Task: estimate the r2SCAN+rVV10 result for Ru2RhNi2Pt5 (R-3m).
Answer: density of states within about 0.2 eV of the Fermi level 1.455 states/eV per atom

Task: estimate the PET-OMAD-S+D3(BJ) (machine-learned potential) result for C10H6O6 (C2/c) (at 1.5 GPa).
Answer: volume 8.9 Å³ per atom
In the lab, C10H6O6 (C2/c) at ambient pressure shows a volume of 10.47 Å³/atom (296 K, diffraction).

Task: estimate the r2SCAN+rVV10 result for HfSnPtS6 (P312).
Answer: volume 22.1 Å³ per atom

Q: What does DFT-LDA give for Tl2GeClBr5 (I4mm)?
A: The calculated smallest direct gap is 0.729 eV.

Task: estimate the r2SCAN meta-GGA result for Sr2PdLiAs2 (P-6m2) (+1% uniaxial strain along [010]).
Answer: lattice constant c 8.622 Å, density 5.113 g/cm³, mean distance to the nearest neighbour 2.767 Å, shortest distance from As to its first shell of neighbours 2.511 Å, longest distance from As to its first shell of neighbours 2.527 Å and mean transverse strain -0.242 %

Task: estimate the HSE06 hybrid DFT result for Fe5Ru4Si3 (Imm2).
Answer: calculated band gap 0.00 eV

Q: What does r2SCAN meta-GGA give for PdCoCu4 (Pmmm)?
A: The density of states within about 0.2 eV of the Fermi level is 0.451 states/eV per atom, the spin polarisation near the Fermi level is -30.09 % and the largest spin moment on one atom is 1.804 μB.

Q: What does GGA-PBEsol give for CdSnGe2P3As (P1)?
A: The reflectance at 589 nm is 47.99 %, the refractive index at 589 nm is 3.999, the extinction coefficient at 589 nm is 2.401, the refractive index at 193 nm is 0.985 and the extinction coefficient at 193 nm is 2.465.

Q: What does GGA-PBEsol give for wurtzite-stannite Cu2ZnGeS4 (Pmn21) (-1.6% uniaxial strain along [010])?
A: The calculated smallest direct gap is 0.515 eV.
Measurements on unstrained Cu2ZnGeS4 (Pmn21) find a smallest direct gap of 2.38 eV (300 K, electrolyte electroreflectance).

Q: What does SevenNet-l3i5 (machine-learned potential) give for Hf4Ga2GeC (P-3m1)?
A: The volume is 18.0 Å³ per atom.

Q: What does DFT-LDA give for MgAuP (P6_3/mmc)?
A: The calculated band gap is 0.00 eV.

Task: estimate the BLYP result for Mg3Zn3Se5Te (P3m1).
Answer: hole mass (harmonic mean over directions) 0.326 m_e